Relaxed structures from a DFT study of La on Mo's site in MoTe2 (P63/mmc)

They can include metastable forms and reference structures, such as a clean host or a free molecule. Learned potentials proposed many of the starting structures, and made any amorphous part.

A periodic cell (LaMo17Te36, charge -1), relaxed in r2SCAN+rVV10:
54
Lattice="10.6266 0 0 5.3133 9.2029 0 0 0 14.1809" pbc="T T T"
Te 2.017 0.899 1.592
Te 8.664 0.914 1.606
Te 5.353 1.006 1.618
Te 10.644 4.367 1.595
Te 12.391 7.211 1.633
Te 3.452 4.043 1.785
Te 7.091 4.069 1.801
Te 5.292 7.166 1.806
Te 8.89 7.182 1.755
Mo 3.743 1.942 3.541
Mo 6.926 1.953 3.54
La 10.656 2.057 3.542
Mo 5.243 5.061 3.542
Mo 8.873 5.186 3.542
Mo 12.4 5.331 3.543
Mo 14.012 8.098 3.543
Mo 7.153 8.152 3.542
Mo 10.694 8.234 3.542
Te 3.452 4.041 5.299
Te 7.092 4.068 5.281
Te 5.293 7.165 5.28
Te 8.89 7.18 5.33
Te 2.018 0.899 5.489
Te 8.664 0.913 5.477
Te 5.353 1.005 5.464
Te 10.644 4.365 5.493
Te 12.392 7.21 5.453
Te 3.545 2.048 8.848
Te 7.083 2.049 8.846
Te 10.627 2.046 8.833
Te 5.311 5.112 8.819
Te 8.845 5.112 8.84
Te 12.402 5.114 8.845
Te 7.078 8.172 8.84
Te 10.621 8.179 8.841
Te 14.173 8.18 8.841
Mo 1.773 1.022 10.632
Mo 5.318 1.024 10.634
Mo 8.863 1.028 10.632
Mo 3.556 4.1 10.632
Mo 7.073 4.1 10.632
Mo 10.627 4.096 10.632
Mo 5.315 7.146 10.632
Mo 8.854 7.159 10.632
Mo 12.4 7.165 10.63
Te 3.544 2.048 12.419
Te 7.087 2.049 12.422
Te 10.628 2.046 12.429
Te 5.311 5.111 12.444
Te 8.846 5.113 12.422
Te 12.403 5.115 12.417
Te 7.078 8.172 12.424
Te 10.623 8.176 12.422
Te 14.173 8.178 12.42

A periodic cell (LaMo17Te36, charge -1, atomic moments summing to 1.8 μB), relaxed in r2SCAN+rVV10:
54
Lattice="10.6266 0 0 5.3133 9.2029 0 0 0 14.1809" pbc="T T T"
Te 1.994 0.894 1.586
Te 8.653 0.907 1.6
Te 10.626 4.355 1.589
Te 5.326 1.004 1.67
Te 8.891 7.179 1.698
Te 12.381 7.183 1.676
Te 3.502 4.068 1.798
Te 7.106 4.074 1.788
Te 5.309 7.186 1.789
Mo 3.666 1.953 3.541
Mo 6.97 1.974 3.542
La 10.643 2.058 3.541
Mo 5.306 5.108 3.543
Mo 8.851 5.242 3.544
Mo 12.381 5.264 3.543
Mo 7.196 8.111 3.54
Mo 14.051 8.118 3.542
Mo 10.644 8.195 3.542
Te 3.501 4.066 5.287
Te 7.106 4.073 5.297
Te 5.31 7.188 5.297
Te 5.325 1.001 5.413
Te 8.89 7.18 5.387
Te 12.383 7.183 5.409
Te 1.996 0.893 5.492
Te 8.653 0.907 5.483
Te 10.626 4.352 5.5
Te 3.545 2.049 8.844
Te 7.081 2.048 8.844
Te 10.627 2.045 8.833
Te 5.311 5.112 8.822
Te 8.847 5.112 8.841
Te 12.403 5.112 8.841
Te 7.08 8.175 8.843
Te 10.624 8.181 8.839
Te 14.171 8.178 8.841
Mo 1.774 1.026 10.632
Mo 5.316 1.024 10.634
Mo 8.861 1.027 10.632
Mo 3.555 4.099 10.632
Mo 7.075 4.099 10.633
Mo 10.629 4.095 10.631
Mo 5.315 7.147 10.632
Mo 8.857 7.16 10.631
Mo 12.399 7.161 10.63
Te 3.544 2.049 12.423
Te 7.083 2.048 12.422
Te 10.627 2.046 12.429
Te 5.312 5.111 12.443
Te 8.848 5.112 12.421
Te 12.403 5.113 12.42
Te 7.08 8.174 12.421
Te 10.626 8.177 12.424
Te 14.17 8.176 12.42

A periodic cell (LaMo17Te36, charge +1), relaxed in r2SCAN+rVV10 with forces of up to 0.10 eV/Å left:
54
Lattice="10.6266 0 0 5.3133 9.2029 0 0 0 14.1809" pbc="T T T"
Te 1.976 0.894 1.599
Te 8.672 0.912 1.615
Te 5.316 1 1.571
Te 10.621 4.337 1.604
Te 8.909 7.186 1.646
Te 12.372 7.174 1.577
Te 3.459 4.043 1.716
Te 7.114 4.073 1.746
Te 5.311 7.186 1.747
Mo 6.902 1.949 3.468
Mo 3.724 1.968 3.482
Mo 5.247 5.069 3.471
Mo 8.857 5.253 3.484
Mo 12.422 5.306 3.489
Mo 7.211 8.108 3.476
Mo 14.001 8.069 3.467
Mo 10.675 8.211 3.493
La 10.644 2.055 3.58
Te 7.094 4.069 5.221
Te 5.303 7.172 5.219
Te 3.478 4.051 5.266
Te 8.904 7.186 5.339
Te 8.601 0.876 5.448
Te 5.336 1.007 5.409
Te 12.394 7.19 5.404
Te 2.055 0.87 5.471
Te 10.635 4.409 5.481
Te 10.626 2.042 8.843
Te 5.313 5.112 8.845
Te 3.546 2.05 8.864
Te 7.082 2.05 8.865
Te 8.845 5.113 8.861
Te 12.406 5.113 8.861
Te 7.079 8.171 8.861
Te 10.624 8.179 8.858
Te 14.174 8.176 8.863
Mo 10.63 4.087 10.649
Mo 1.77 1.026 10.652
Mo 5.317 1.024 10.661
Mo 8.864 1.029 10.656
Mo 3.552 4.099 10.66
Mo 7.078 4.099 10.661
Mo 5.315 7.147 10.659
Mo 8.855 7.16 10.661
Mo 12.404 7.162 10.658
Te 3.537 2.044 12.437
Te 7.086 2.045 12.441
Te 10.628 2.046 12.449
Te 8.854 5.108 12.439
Te 12.395 5.109 12.437
Te 7.078 8.179 12.44
Te 10.627 8.177 12.435
Te 14.173 8.18 12.44
Te 5.311 5.109 12.456

A periodic cell (LaMo17Te36, atomic moments summing to 0.9 μB), relaxed in r2SCAN+rVV10 with forces of up to 0.11 eV/Å left:
54
Lattice="10.6266 0 0 5.3133 9.2029 0 0 0 14.1809" pbc="T T T"
Te 2.006 0.89 1.595
Te 8.648 0.906 1.613
Te 5.332 1.003 1.623
Te 10.629 4.369 1.601
Te 12.376 7.191 1.629
Te 8.895 7.181 1.7
Te 3.469 4.052 1.77
Te 7.091 4.067 1.786
Te 5.29 7.178 1.79
Mo 6.917 1.949 3.537
Mo 3.718 1.956 3.535
Mo 5.256 5.077 3.536
Mo 8.84 5.236 3.539
Mo 12.405 5.308 3.538
Mo 7.188 8.106 3.534
Mo 13.995 8.092 3.534
Mo 10.671 8.215 3.538
La 10.655 2.064 3.557
Te 3.47 4.052 5.302
Te 7.089 4.065 5.286
Te 5.29 7.178 5.281
Te 8.895 7.183 5.373
Te 12.383 7.194 5.445
Te 2.02 0.884 5.485
Te 8.64 0.903 5.47
Te 5.331 1.001 5.45
Te 10.63 4.378 5.491
Te 10.627 2.043 8.838
Te 5.311 5.111 8.827
Te 8.846 5.111 8.848
Te 7.079 8.172 8.849
Te 10.623 8.179 8.848
Te 14.173 8.177 8.849
Te 3.545 2.047 8.853
Te 7.083 2.048 8.851
Te 12.402 5.112 8.851
Mo 1.772 1.024 10.637
Mo 5.318 1.024 10.638
Mo 8.863 1.027 10.636
Mo 3.556 4.098 10.637
Mo 7.074 4.099 10.637
Mo 10.628 4.091 10.636
Mo 5.315 7.145 10.637
Mo 8.856 7.159 10.637
Mo 12.401 7.162 10.635
Te 3.543 2.047 12.423
Te 7.086 2.048 12.425
Te 10.627 2.044 12.435
Te 5.312 5.11 12.448
Te 8.848 5.11 12.426
Te 12.402 5.112 12.42
Te 7.079 8.172 12.426
Te 10.624 8.177 12.424
Te 14.172 8.176 12.423

A periodic cell (LaMo17Te36, atomic moments summing to 2.6 μB), relaxed in r2SCAN+rVV10:
54
Lattice="10.6266 0 0 5.3133 9.2029 0 0 0 14.1809" pbc="T T T"
Te 1.991 0.895 1.591
Te 8.65 0.908 1.584
Te 10.625 4.363 1.603
Te 5.325 1.009 1.673
Te 8.886 7.186 1.703
Te 12.389 7.193 1.68
Te 3.505 4.072 1.787
Te 7.101 4.077 1.777
Te 5.304 7.184 1.787
Mo 3.656 1.956 3.541
Mo 6.985 1.971 3.535
La 10.623 2.04 3.539
Mo 5.306 5.107 3.542
Mo 8.849 5.231 3.542
Mo 12.379 5.255 3.542
Mo 7.188 8.117 3.543
Mo 14.053 8.131 3.549
Mo 10.648 8.198 3.542
Te 3.508 4.068 5.297
Te 7.1 4.07 5.301
Te 5.309 7.183 5.304
Te 5.338 1.004 5.407
Te 8.893 7.174 5.381
Te 12.385 7.18 5.407
Te 2 0.89 5.483
Te 8.655 0.903 5.499
Te 10.625 4.346 5.49
Te 3.545 2.047 8.844
Te 7.084 2.048 8.846
Te 10.628 2.045 8.833
Te 5.311 5.11 8.824
Te 8.848 5.111 8.844
Te 12.402 5.113 8.843
Te 7.081 8.175 8.845
Te 10.626 8.179 8.843
Te 14.171 8.178 8.845
Mo 1.773 1.027 10.633
Mo 5.316 1.025 10.631
Mo 8.864 1.029 10.633
Mo 3.554 4.099 10.632
Mo 7.075 4.099 10.633
Mo 10.63 4.093 10.632
Mo 5.315 7.147 10.631
Mo 8.857 7.161 10.632
Mo 12.4 7.162 10.633
Te 3.544 2.049 12.421
Te 7.083 2.049 12.42
Te 10.627 2.047 12.431
Te 5.31 5.112 12.44
Te 8.849 5.113 12.419
Te 12.401 5.114 12.42
Te 7.079 8.176 12.42
Te 10.624 8.181 12.422
Te 14.172 8.178 12.419

A periodic cell (LaMo17Te36, charge -2, atomic moments summing to 0.9 μB), relaxed in r2SCAN+rVV10 with forces of up to 0.10 eV/Å left:
54
Lattice="10.6266 0 0 5.3133 9.2029 0 0 0 14.1809" pbc="T T T"
Te 1.98 0.9 1.581
Te 8.669 0.918 1.585
Te 10.623 4.342 1.584
Te 5.342 1.005 1.669
Te 8.874 7.175 1.748
Te 12.391 7.201 1.677
Te 3.471 4.052 1.812
Te 7.087 4.077 1.788
Te 5.3 7.17 1.789
Mo 3.665 1.921 3.541
Mo 6.987 1.982 3.541
La 10.63 2.049 3.542
Mo 5.279 5.094 3.543
Mo 8.86 5.18 3.542
Mo 12.35 5.282 3.543
Mo 14.07 8.132 3.543
Mo 7.139 8.152 3.542
Mo 10.662 8.21 3.542
Te 3.471 4.051 5.274
Te 7.088 4.076 5.293
Te 5.3 7.17 5.298
Te 8.874 7.173 5.336
Te 5.342 1.004 5.415
Te 12.39 7.2 5.409
Te 1.982 0.899 5.501
Te 8.667 0.917 5.501
Te 10.623 4.341 5.504
Te 3.547 2.047 8.844
Te 7.083 2.048 8.844
Te 10.628 2.045 8.834
Te 5.311 5.111 8.819
Te 8.846 5.111 8.84
Te 12.403 5.113 8.841
Te 7.08 8.172 8.84
Te 10.622 8.179 8.837
Te 14.173 8.178 8.84
Mo 1.776 1.023 10.633
Mo 5.317 1.021 10.635
Mo 8.862 1.027 10.633
Mo 3.556 4.098 10.633
Mo 7.074 4.098 10.634
Mo 10.629 4.095 10.633
Mo 5.315 7.145 10.633
Mo 8.857 7.159 10.633
Mo 12.399 7.162 10.631
Te 3.546 2.047 12.425
Te 7.085 2.047 12.427
Te 10.629 2.045 12.431
Te 5.311 5.11 12.447
Te 8.847 5.112 12.425
Te 12.403 5.114 12.422
Te 7.08 8.172 12.426
Te 10.624 8.175 12.43
Te 14.172 8.176 12.422

A periodic cell (LaMo17Te36, charge -3), relaxed in r2SCAN+rVV10:
54
Lattice="10.6266 0 0 5.3133 9.2029 0 0 0 14.1809" pbc="T T T"
Te 1.954 0.9 1.593
Te 8.646 0.905 1.592
Te 10.611 4.314 1.597
Te 5.306 1.001 1.718
Te 8.858 7.163 1.749
Te 12.372 7.168 1.721
Te 3.497 4.065 1.821
Te 7.092 4.073 1.801
Te 5.3 7.177 1.804
Mo 6.999 1.981 3.55
Mo 3.592 1.948 3.552
La 10.603 2.027 3.559
Mo 5.302 5.108 3.552
Mo 8.862 5.177 3.553
Mo 12.338 5.203 3.551
Mo 14.072 8.139 3.554
Mo 7.14 8.153 3.554
Mo 10.623 8.181 3.552
Te 3.496 4.066 5.282
Te 7.093 4.072 5.299
Te 5.3 7.176 5.306
Te 5.309 0.999 5.386
Te 8.86 7.163 5.357
Te 12.372 7.167 5.383
Te 1.962 0.898 5.514
Te 8.643 0.9 5.515
Te 10.613 4.319 5.513
Te 3.546 2.048 8.842
Te 7.081 2.047 8.843
Te 10.628 2.047 8.841
Te 5.313 5.114 8.825
Te 8.849 5.113 8.84
Te 12.402 5.114 8.839
Te 7.081 8.175 8.84
Te 10.623 8.18 8.837
Te 14.17 8.179 8.838
Mo 1.78 1.024 10.637
Mo 5.316 1.025 10.64
Mo 8.859 1.027 10.638
Mo 3.555 4.099 10.639
Mo 7.078 4.099 10.639
Mo 10.63 4.101 10.639
Mo 5.317 7.151 10.639
Mo 8.857 7.16 10.638
Mo 12.401 7.162 10.636
Te 3.544 2.046 12.438
Te 7.083 2.046 12.437
Te 10.628 2.046 12.435
Te 8.849 5.112 12.436
Te 12.402 5.114 12.435
Te 7.082 8.177 12.436
Te 10.624 8.177 12.439
Te 14.169 8.178 12.433
Te 5.314 5.112 12.452

A periodic cell (LaMo37Te76, charge -1, atomic moments summing to 1.7 μB), relaxed in r2SCAN+rVV10 with forces of up to 0.12 eV/Å left:
114
Lattice="-12.3977 -9.2029 0 -14.1688 6.1353 0 -7.0844 0 -14.1809" pbc="T T T"
Te -19.499 -4.812 -12.555
Te -31.599 -2.209 -12.564
Te -9.115 0.882 -12.552
Te -28.223 -2.094 -12.476
Te -10.732 -2.116 -12.465
Te -17.715 -1.931 -12.471
Te -15.95 1.02 -12.453
Te -17.622 4.021 -12.47
Te -16.017 -5.151 -12.371
Te -26.527 -5.128 -12.432
Te -23 -5.12 -12.412
Te -14.217 -2.077 -12.438
Te -24.759 -2.041 -12.435
Te -21.28 -1.944 -12.439
Te -26.606 0.993 -12.439
Te -12.484 0.992 -12.445
Te -23.048 1.073 -12.445
Te -19.508 1.075 -12.433
Te -21.266 4.166 -12.377
Mo -15.761 -7.271 -10.636
La -19.457 -7.165 -10.635
Mo -28.297 -4.111 -10.636
Mo -24.772 -4.087 -10.636
Mo -14.198 -4.114 -10.636
Mo -21.296 -3.956 -10.634
Mo -17.741 -3.889 -10.634
Mo -12.457 -1.057 -10.638
Mo -9.039 -1.101 -10.637
Mo -26.535 -1.045 -10.636
Mo -19.482 -0.96 -10.634
Mo -15.954 -0.999 -10.637
Mo -23.035 -0.944 -10.635
Mo -24.85 2.02 -10.636
Mo -17.698 2.03 -10.635
Mo -14.212 2.027 -10.636
Mo -10.758 2.016 -10.638
Mo -21.281 2.084 -10.635
Mo -19.313 5.012 -10.635
Te -16.015 -5.153 -8.9
Te -23.003 -5.122 -8.861
Te -7.097 -1.967 -8.894
Te -12.437 -5.142 -8.832
Te -28.222 -2.093 -8.796
Te -14.216 -2.076 -8.836
Te -10.733 -2.114 -8.81
Te -24.76 -2.042 -8.836
Te -21.281 -1.944 -8.83
Te -17.713 -1.931 -8.799
Te -15.949 1.018 -8.82
Te -12.483 0.991 -8.83
Te -23.048 1.073 -8.826
Te -19.508 1.075 -8.835
Te -17.621 4.021 -8.8
Te -14.13 4.074 -8.84
Te -17.43 -8.343 -8.708
Te -19.499 -4.811 -8.711
Te -9.116 0.882 -8.723
Te -19.479 -7.158 -5.359
Te -15.927 -7.153 -5.338
Te -12.394 -7.159 -5.327
Te -24.795 -4.086 -5.342
Te -21.26 -4.085 -5.345
Te -17.702 -4.083 -5.347
Te -14.166 -4.091 -5.34
Te -10.632 -4.094 -5.337
Te -23.027 -1.022 -5.338
Te -19.482 -1.02 -5.344
Te -15.935 -1.019 -5.34
Te -12.398 -1.024 -5.343
Te -8.854 -1.033 -5.345
Te -5.312 -1.032 -5.342
Te -21.254 2.046 -5.347
Te -17.711 2.044 -5.339
Te -14.17 2.048 -5.343
Te -10.633 2.049 -5.347
Te -15.939 5.115 -5.336
Mo -19.479 -5.109 -3.558
Mo -8.855 1.022 -3.559
Mo -5.312 1.021 -3.555
Mo -14.167 -8.182 -3.532
Mo -23.025 -5.113 -3.545
Mo -15.94 -5.107 -3.544
Mo -12.399 -5.111 -3.533
Mo -8.852 -5.11 -3.547
Mo -7.083 -2.051 -3.543
Mo -24.791 -2.047 -3.533
Mo -21.25 -2.043 -3.545
Mo -17.709 -2.042 -3.546
Mo -14.168 -2.044 -3.543
Mo -10.627 -2.044 -3.545
Mo -19.485 1.023 -3.545
Mo -15.938 1.025 -3.543
Mo -12.401 1.023 -3.547
Mo -17.711 4.088 -3.543
Mo -14.167 4.088 -3.545
Te -21.248 -4.093 -1.754
Te -8.853 -1.018 -1.755
Te -10.623 2.04 -1.755
Te -7.085 2.048 -1.763
Te -15.949 -7.153 -1.749
Te -12.395 -7.158 -1.732
Te -24.793 -4.1 -1.745
Te -17.714 -4.089 -1.749
Te -14.175 -4.086 -1.744
Te -10.619 -4.086 -1.746
Te -7.085 -4.092 -1.743
Te -23.015 -1.016 -1.746
Te -19.478 -1.022 -1.749
Te -15.94 -1.02 -1.747
Te -12.397 -1.02 -1.747
Te -5.314 -1.019 -1.75
Te -17.713 2.043 -1.748
Te -14.167 2.048 -1.744
Te -15.939 5.104 -1.743

A periodic cell (LaMo37Te76, atomic moments summing to 0.9 μB), relaxed in r2SCAN+rVV10:
114
Lattice="-12.3977 -9.2029 0 -14.1688 6.1353 0 -7.0844 0 -14.1809" pbc="T T T"
Te -19.491 -4.795 -12.553
Te -31.61 -2.198 -12.553
Te -9.135 0.86 -12.552
Te -28.225 -2.09 -12.472
Te -10.731 -2.121 -12.475
Te -21.274 -1.916 -12.476
Te -17.704 -1.931 -12.484
Te -15.947 1.028 -12.453
Te -12.508 0.978 -12.479
Te -17.625 4.03 -12.48
Te -26.519 -5.123 -12.441
Te -22.967 -5.147 -12.387
Te -16.003 -5.146 -12.389
Te -24.752 -2.052 -12.445
Te -14.21 -2.081 -12.441
Te -26.6 0.989 -12.445
Te -23.047 1.066 -12.447
Te -19.498 1.075 -12.44
Te -21.261 4.154 -12.392
Mo -15.769 -7.254 -10.639
La -19.485 -7.161 -10.631
Mo -28.293 -4.117 -10.641
Mo -24.761 -4.092 -10.64
Mo -14.194 -4.12 -10.64
Mo -21.266 -3.878 -10.64
Mo -17.709 -3.883 -10.639
Mo -9.029 -1.128 -10.64
Mo -26.518 -1.049 -10.64
Mo -23.028 -0.966 -10.64
Mo -19.482 -0.966 -10.641
Mo -15.948 -1.001 -10.642
Mo -12.452 -1.048 -10.641
Mo -10.803 1.943 -10.639
Mo -24.847 2.018 -10.641
Mo -17.695 2.044 -10.642
Mo -14.193 2.034 -10.641
Mo -21.278 2.076 -10.641
Mo -19.323 5.009 -10.64
Te -22.966 -5.146 -8.892
Te -16 -5.147 -8.889
Te -21.26 4.153 -8.889
Te -12.43 -5.146 -8.835
Te -28.222 -2.091 -8.808
Te -24.752 -2.052 -8.834
Te -14.209 -2.079 -8.841
Te -10.731 -2.122 -8.807
Te -21.273 -1.914 -8.804
Te -17.703 -1.929 -8.799
Te -15.947 1.026 -8.831
Te -12.509 0.977 -8.801
Te -23.046 1.067 -8.834
Te -19.498 1.076 -8.844
Te -17.623 4.027 -8.802
Te -14.122 4.079 -8.84
Te -17.436 -8.338 -8.721
Te -19.49 -4.788 -8.722
Te -9.139 0.856 -8.723
Te -19.482 -7.157 -5.362
Te -15.928 -7.155 -5.339
Te -12.396 -7.159 -5.327
Te -24.794 -4.088 -5.342
Te -21.262 -4.084 -5.346
Te -17.702 -4.084 -5.347
Te -14.167 -4.091 -5.34
Te -10.633 -4.094 -5.337
Te -23.029 -1.022 -5.337
Te -19.482 -1.02 -5.344
Te -15.937 -1.02 -5.34
Te -12.4 -1.025 -5.342
Te -8.856 -1.034 -5.346
Te -5.314 -1.033 -5.345
Te -21.255 2.045 -5.349
Te -17.713 2.043 -5.341
Te -14.173 2.048 -5.343
Te -10.636 2.048 -5.348
Te -15.939 5.115 -5.337
Mo -19.48 -5.109 -3.561
Mo -8.857 1.022 -3.562
Mo -5.315 1.022 -3.559
Mo -14.169 -8.182 -3.533
Mo -23.026 -5.113 -3.547
Mo -15.94 -5.108 -3.546
Mo -12.4 -5.111 -3.534
Mo -8.853 -5.109 -3.547
Mo -7.085 -2.052 -3.546
Mo -24.793 -2.047 -3.534
Mo -21.252 -2.042 -3.547
Mo -17.709 -2.043 -3.547
Mo -14.17 -2.045 -3.545
Mo -10.628 -2.045 -3.547
Mo -19.486 1.024 -3.548
Mo -15.94 1.025 -3.545
Mo -12.403 1.024 -3.548
Mo -17.712 4.088 -3.546
Mo -14.168 4.088 -3.547
Te -15.952 -7.155 -1.753
Te -21.249 -4.092 -1.757
Te -17.713 -4.092 -1.752
Te -19.479 -1.022 -1.752
Te -12.398 -1.021 -1.751
Te -8.853 -1.018 -1.758
Te -5.315 -1.02 -1.755
Te -17.715 2.043 -1.752
Te -10.624 2.04 -1.759
Te -7.088 2.048 -1.767
Te -12.396 -7.159 -1.733
Te -24.794 -4.099 -1.747
Te -14.177 -4.087 -1.746
Te -10.62 -4.087 -1.748
Te -7.085 -4.093 -1.746
Te -23.017 -1.018 -1.748
Te -15.942 -1.02 -1.75
Te -14.169 2.047 -1.746
Te -15.94 5.103 -1.747

A periodic cell (LaMo37Te76, charge -2, atomic moments summing to 0.9 μB), relaxed in r2SCAN+rVV10 with forces of up to 0.12 eV/Å left:
114
Lattice="-12.3977 -9.2029 0 -14.1688 6.1353 0 -7.0844 0 -14.1809" pbc="T T T"
Te -19.511 -4.821 -12.564
Te -31.641 -2.205 -12.561
Te -9.115 0.871 -12.582
Te -28.24 -2.106 -12.474
Te -17.723 -1.937 -12.471
Te -15.952 1.012 -12.452
Te -16.033 -5.164 -12.362
Te -26.538 -5.143 -12.435
Te -23.003 -5.145 -12.401
Te -24.771 -2.058 -12.43
Te -14.222 -2.087 -12.436
Te -10.715 -2.11 -12.439
Te -21.29 -1.954 -12.442
Te -26.618 0.984 -12.439
Te -12.485 0.981 -12.447
Te -23.063 1.058 -12.44
Te -19.515 1.063 -12.43
Te -17.658 4.026 -12.444
Te -21.277 4.127 -12.4
Mo -15.786 -7.298 -10.637
La -19.518 -7.169 -10.635
Mo -28.296 -4.119 -10.637
Mo -24.782 -4.107 -10.636
Mo -14.208 -4.122 -10.635
Mo -21.296 -3.959 -10.635
Mo -17.761 -3.889 -10.634
Mo -26.551 -1.055 -10.636
Mo -12.471 -1.059 -10.636
Mo -8.977 -1.103 -10.635
Mo -23.043 -0.96 -10.634
Mo -19.494 -0.972 -10.633
Mo -15.959 -1.009 -10.636
Mo -24.868 2.002 -10.634
Mo -17.697 2.011 -10.635
Mo -14.212 2.015 -10.636
Mo -10.753 1.981 -10.637
Mo -21.294 2.067 -10.634
Mo -19.395 5.018 -10.635
Te -16.034 -5.167 -8.91
Te -23.004 -5.146 -8.871
Te -21.278 4.128 -8.869
Te -12.45 -5.153 -8.831
Te -28.24 -2.107 -8.799
Te -24.773 -2.059 -8.841
Te -14.221 -2.086 -8.835
Te -10.715 -2.109 -8.831
Te -21.29 -1.955 -8.825
Te -17.721 -1.938 -8.798
Te -15.951 1.011 -8.82
Te -12.483 0.98 -8.827
Te -23.063 1.057 -8.828
Te -19.514 1.063 -8.838
Te -17.656 4.027 -8.828
Te -14.141 4.061 -8.838
Te -17.472 -8.341 -8.711
Te -19.511 -4.821 -8.704
Te -9.116 0.871 -8.69
Te -19.479 -7.156 -5.358
Te -15.928 -7.153 -5.339
Te -12.395 -7.158 -5.326
Te -24.795 -4.085 -5.341
Te -21.262 -4.084 -5.343
Te -17.703 -4.083 -5.347
Te -14.167 -4.09 -5.341
Te -10.632 -4.092 -5.339
Te -23.027 -1.022 -5.337
Te -19.482 -1.02 -5.343
Te -15.935 -1.018 -5.339
Te -12.397 -1.023 -5.344
Te -8.852 -1.031 -5.345
Te -5.313 -1.03 -5.342
Te -21.254 2.046 -5.346
Te -17.712 2.046 -5.34
Te -14.17 2.048 -5.342
Te -10.633 2.052 -5.346
Te -15.94 5.116 -5.338
Mo -19.48 -5.107 -3.557
Mo -8.856 1.023 -3.558
Mo -5.311 1.022 -3.554
Mo -14.168 -8.181 -3.531
Mo -23.027 -5.111 -3.542
Mo -15.94 -5.107 -3.544
Mo -12.399 -5.109 -3.533
Mo -8.853 -5.11 -3.546
Mo -7.083 -2.05 -3.542
Mo -24.791 -2.046 -3.532
Mo -21.251 -2.042 -3.544
Mo -17.708 -2.042 -3.545
Mo -14.167 -2.043 -3.543
Mo -10.626 -2.044 -3.545
Mo -19.484 1.024 -3.544
Mo -15.939 1.026 -3.542
Mo -12.4 1.024 -3.546
Mo -17.711 4.089 -3.542
Mo -14.168 4.089 -3.545
Te -21.249 -4.091 -1.75
Te -8.853 -1.017 -1.754
Te -10.624 2.042 -1.753
Te -7.085 2.049 -1.762
Te -15.949 -7.152 -1.747
Te -12.396 -7.157 -1.731
Te -24.797 -4.098 -1.742
Te -17.713 -4.089 -1.747
Te -14.176 -4.085 -1.743
Te -10.619 -4.085 -1.744
Te -7.086 -4.092 -1.742
Te -23.016 -1.016 -1.742
Te -19.478 -1.021 -1.748
Te -15.94 -1.019 -1.746
Te -12.397 -1.02 -1.746
Te -5.314 -1.019 -1.747
Te -17.713 2.045 -1.746
Te -14.167 2.047 -1.743
Te -15.939 5.105 -1.741

A periodic cell (LaMo37Te76, charge -3), relaxed in r2SCAN+rVV10:
114
Lattice="-12.3977 -9.2029 0 -14.1688 6.1353 0 -7.0844 0 -14.1809" pbc="T T T"
Te -19.493 -4.835 -12.57
Te -31.643 -2.187 -12.575
Te -9.107 0.878 -12.569
Te -26.529 -5.132 -12.431
Te -22.984 -5.14 -12.384
Te -15.998 -5.147 -12.379
Te -28.259 -2.085 -12.441
Te -24.764 -2.054 -12.43
Te -14.213 -2.08 -12.429
Te -10.711 -2.108 -12.439
Te -21.276 -1.954 -12.44
Te -17.713 -1.964 -12.441
Te -26.604 0.988 -12.43
Te -15.948 1.022 -12.447
Te -12.485 0.983 -12.444
Te -23.051 1.058 -12.429
Te -19.499 1.065 -12.433
Te -17.65 4.04 -12.438
Te -21.265 4.138 -12.385
La -19.485 -7.163 -10.634
Mo -15.824 -7.236 -10.631
Mo -28.287 -4.122 -10.631
Mo -24.776 -4.096 -10.631
Mo -14.194 -4.115 -10.629
Mo -21.263 -3.953 -10.633
Mo -17.723 -3.955 -10.631
Mo -26.526 -1.057 -10.63
Mo -12.457 -1.055 -10.632
Mo -8.983 -1.102 -10.633
Mo -23.033 -0.969 -10.63
Mo -19.49 -0.964 -10.632
Mo -15.947 -0.989 -10.632
Mo -24.857 2.012 -10.63
Mo -17.692 2.02 -10.632
Mo -14.207 2.026 -10.632
Mo -10.759 1.974 -10.633
Mo -21.27 2.065 -10.632
Mo -19.377 5.04 -10.633
Te -22.983 -5.142 -8.881
Te -15.999 -5.149 -8.881
Te -21.265 4.139 -8.88
Te -12.434 -5.149 -8.828
Te -28.26 -2.086 -8.822
Te -24.763 -2.057 -8.831
Te -14.213 -2.078 -8.833
Te -10.709 -2.106 -8.824
Te -21.274 -1.958 -8.823
Te -17.713 -1.964 -8.823
Te -15.949 1.021 -8.817
Te -12.483 0.984 -8.822
Te -23.047 1.059 -8.832
Te -19.499 1.065 -8.832
Te -17.651 4.04 -8.827
Te -14.131 4.071 -8.831
Te -17.476 -8.323 -8.69
Te -19.493 -4.838 -8.696
Te -9.106 0.879 -8.697
Te -19.481 -7.156 -5.358
Te -15.929 -7.153 -5.343
Te -12.395 -7.158 -5.331
Te -24.792 -4.087 -5.344
Te -21.261 -4.084 -5.346
Te -17.702 -4.085 -5.349
Te -14.165 -4.089 -5.345
Te -10.63 -4.091 -5.342
Te -23.025 -1.022 -5.341
Te -19.481 -1.02 -5.346
Te -15.936 -1.02 -5.342
Te -12.397 -1.024 -5.345
Te -8.851 -1.032 -5.344
Te -5.314 -1.031 -5.345
Te -21.252 2.046 -5.349
Te -17.711 2.045 -5.342
Te -14.169 2.046 -5.345
Te -10.632 2.052 -5.346
Te -15.94 5.115 -5.343
Mo -19.48 -5.106 -3.557
Mo -8.857 1.021 -3.557
Mo -5.311 1.021 -3.556
Mo -14.169 -8.181 -3.535
Mo -23.025 -5.11 -3.541
Mo -15.939 -5.107 -3.547
Mo -12.398 -5.109 -3.536
Mo -8.852 -5.109 -3.549
Mo -7.082 -2.05 -3.541
Mo -24.791 -2.046 -3.536
Mo -21.251 -2.042 -3.545
Mo -17.709 -2.043 -3.546
Mo -14.168 -2.044 -3.544
Mo -10.627 -2.044 -3.545
Mo -19.484 1.023 -3.546
Mo -15.939 1.025 -3.544
Mo -12.4 1.023 -3.547
Mo -17.711 4.089 -3.545
Mo -14.167 4.089 -3.549
Te -8.853 -1.019 -1.751
Te -10.623 2.042 -1.752
Te -7.084 2.048 -1.763
Te -15.948 -7.151 -1.749
Te -12.395 -7.157 -1.734
Te -24.797 -4.096 -1.742
Te -21.247 -4.09 -1.747
Te -17.711 -4.09 -1.747
Te -14.173 -4.087 -1.743
Te -10.617 -4.088 -1.745
Te -7.083 -4.093 -1.741
Te -23.017 -1.015 -1.745
Te -19.478 -1.021 -1.747
Te -15.939 -1.019 -1.746
Te -12.397 -1.02 -1.745
Te -5.311 -1.02 -1.747
Te -17.712 2.045 -1.747
Te -14.167 2.047 -1.743
Te -15.937 5.105 -1.745
